HSEsol run on rhombohedral LuMg2O6Ta (R3) finished: calculated E_g = 6.03 eV
GAM run on cubic Br3KYb (Pm-3m), +1.5% biaxial strain in the (111) plane (remark: 4f levels left out) finished: calculated E_g = 3.56 eV
BEEF-vdW run on rhombohedral Pb2S5Zn3 (R3m), at 3 GPa finished: calculated E_g = 0.76 eV
DFT (r2SCAN) run on La2Pd4P3 (I-4m2) finished: calculated E_g = 0.00 eV
hybrid DFT (HSE06) run on Y2CuAgSe4 (Pm), -1.2% biaxial strain in the (001) plane finished: calculated E_g = 2.23 eV
RS-DDH run on tetragonal magnesium telluride (P4_2/mnm), +1% uniaxial strain along [100] (remark: doubtful: the k-points may have missed a band edge, or a crossing of bands) finished: calculated E_g = 3.59 eV [experiment: unstrained MgTe (F-43m): band gap = 3.6 eV]
hybrid DFT (HSE06) run on trigonal Ag7Cu2 (P-31m) finished: calculated E_g = 0.00 eV
hybrid DFT (HSE06) run on Y2O (I41/amd) finished: calculated E_g = 0.00 eV